DFT results

ScN [P-6m2]
functional: DFT (PBE)
V/N: 12 Å³/atom
experiment: ScN (Fm-3m): volume = 11.39 Å³/atom (diffraction)